Simulation summary

Formula	Space group	Case	observed	Theory	Remark	Highest Γ-point phonon frequency [cm⁻¹]
Hg7S3SeTe3	R3m	-	-	DFT (PBEsol)	without LO-TO splitting	263
MgLaAg2Hg2 intermetallic	P-3m1	-	-	PET-MAD-S 1.6 (machine-learned potential)	without LO-TO splitting	179
AgSn2 intermetallic	I4/mcm	-	-	DFT (r2SCAN)	without LO-TO splitting	154
Br4Rb2Te	I4/mmm	-	-	optB88-vdW	without LO-TO splitting	153
In2SSeTe	P21/m	using the Sb2SSeTe cell parameters	-	rVV10	without LO-TO splitting	249
rocksalt AsIn	Fm-3m	under uniaxial strain of -3% in the [110] direction	unstrained AsIn (F-43m): highest zone-centre phonon 221.8 cm⁻¹ (polycrystal, 295 K, micro-Raman)	PET-MAD-S 1.6 (machine-learned potential)	without LO-TO splitting	125
Cu2GeSSe2	Cmc21	-	-	DFT (PBEsol)	without LO-TO splitting	320
Pt2AuIn	P4/mmm	-	-	DFT (PBEsol)	without LO-TO splitting	174
Cu2ZnSnS4 (copper zinc tin sulfide)	I-42m	-	Cu2ZnSnS4 (I-4): highest zone-centre phonon 352 cm⁻¹ (single crystal, polarised Raman scattering)	DFT (r2SCAN)	without LO-TO splitting	349
Sc6AlN7 (scandium aluminum nitride)	Immm	-	-	hybrid DFT (HSE06)	without LO-TO splitting	733
BeAg2TiS4 (beryllium silver titanium sulfide)	I-42m	under uniaxial strain of -1% in the [100] direction	-	hybrid DFT (HSE06)	without LO-TO splitting	489
L12 Pt3Zn	-	-	-	DFT (r2SCAN)	without LO-TO splitting	194
LiMoCl6	R-3	-	-	vdW-DF	without LO-TO splitting	339
TiTaNbIr intermetallic	F-43m	biaxial ε_∥ = -1%, (001) plane	-	DFT (PBEsol)	without LO-TO splitting	268
SrMg2As2 (strontium magnesium arsenide)	I4/mmm	-	-	DFT (PBEsol)	without LO-TO splitting	316
Sr3Ga2SnSi (strontium gallium tin silicide)	Imm2	applied [001]–[100] shear of +0.75%	-	DFT (PBEsol)	without LO-TO splitting	274